Calculated properties

Crystal; Space group; System; Theory; Remark; Highest zone-center phonon [cm-1]; lab value
LiMg2AlO4; I-42m, No. 121; -; r2SCAN meta-GGA; without LO-TO splitting; 709; -
Y3Au2Ga; P4/mmm, No. 123; +1.5% uniaxial strain along [100], other dimensions held; MACE-MPA-0 (machine-learned potential); without LO-TO splitting; 141; -
NaLiZrSe3; C2/m; +0.8% biaxial strain in the (001) plane; HSE06 hybrid DFT; without LO-TO splitting; 281; -
Ba2CdWO6; I4/m, No. 87; at 2 GPa; HSE06 hybrid DFT; without LO-TO splitting; 860; Ba2CdWO6 (Fm-3m) at ambient pressure: highest zone-centre phonon = 845 cm⁻¹ (powder, Raman)
Au2InAlS2Se2; C2, No. 5; -; r2SCAN meta-GGA; without LO-TO splitting; 463; -
Cs2K2Mg4SbAs3; I4mm, No. 107; -0.75% biaxial strain in the (001) plane; GGA-PBEsol; without LO-TO splitting; 310; -
CrB; Cmcm; +1.2% shear strain between [100] and [010]; r2SCAN meta-GGA; without LO-TO splitting; 835; -
Lu2CuAu; Fm-3m, No. 225; -; GGA-PBEsol; without LO-TO splitting; 119; -
Ag2ZnSiS4; Pmn21; +1% biaxial strain in the (001) plane; r2SCAN meta-GGA; without LO-TO splitting; 523; -
BaCuP; P-6m2, No. 187; -; PET-OMAD-S (machine-learned potential); without LO-TO splitting; 239; -
Ti2ZnGa; I4/mmm, No. 139; -; GGA-PBEsol; without LO-TO splitting; 282; -
BeHgCdSe3; Imm2, No. 44; -; BLYP; without LO-TO splitting; 431; -
Zn5S2Se2Te; R3m, No. 160; -1.5% biaxial strain in the (10-10) plane; r2SCAN meta-GGA; without LO-TO splitting; 339; -
Ge2BiSbSe5; R3m, No. 160; -; r2SCAN+rVV10; without LO-TO splitting; 218; -
SnWMoS6; Cm, No. 8; +2% uniaxial strain along [010]; MACE-MPA-0+D3(BJ) (machine-learned potential); without LO-TO splitting; 404; -
RbMgBiBr6; P312, No. 149; -; DFT-LDA; "doubtful: it relaxed to a cell whose proportions differ from the given one's by over 8%; without LO-TO splitting"; 251; -
Ge4SnSSe4; R3m, No. 160; +2.25% uniaxial strain along [1-100], other dimensions held; r2SCAN meta-GGA; without LO-TO splitting; 252; -
V2W; I4/mmm, No. 139; -; rev-vdW-DF2; without LO-TO splitting; 283; -
Ba2ScBiO6; Fm-3m, No. 225; -; MACE-MPA-0 (machine-learned potential); without LO-TO splitting; 688; -
Mg5Si; P-62m, No. 189; -; GGA-PBEsol; without LO-TO splitting; 269; -
MgZr2Rh; P4mm, No. 99; +1.5% uniaxial strain along [110]; r2SCAN meta-GGA; without LO-TO splitting; 284; -
CoSnO2; P63/mmc, No. 194; on the lattice of CrSnO2; HSE06 hybrid DFT; without LO-TO splitting; 564; -
Rb2KBr3; P-3m1, No. 164; -; GGA-PBEsol; without LO-TO splitting; 134; -
LaAgZnAl2; Imm2, No. 44; -; GGA-PBEsol; without LO-TO splitting; 321; -
Nb3WMo4; P4/mmm, No. 123; -; HSE06 hybrid DFT; without LO-TO splitting; 271; -
TiNi2Pb; Fm-3m; -; DFT-LDA; without LO-TO splitting; 193; -
ZnIn2SnO6; R3; -1.2% uniaxial strain along [0001]; GGA-PBEsol; without LO-TO splitting; 613; -
Ca3NAs; P63/mmc, No. 194; -; GGA-PBEsol; without LO-TO splitting; 627; -
SrCaAuP; F-43m, No. 216; -; r2SCAN meta-GGA; without LO-TO splitting; 162; -
Nb5Pd; Cmmm, No. 65; +2% biaxial strain in the (010) plane, other dimensions held; r2SCAN meta-GGA; without LO-TO splitting; 217; -
PdCu7; Fm-3m, No. 225; -; GFN1-xTB (tight binding); without LO-TO splitting; 177; -
NiCuBi2; P-3m1, No. 164; -; r2SCAN meta-GGA; without LO-TO splitting; 191; -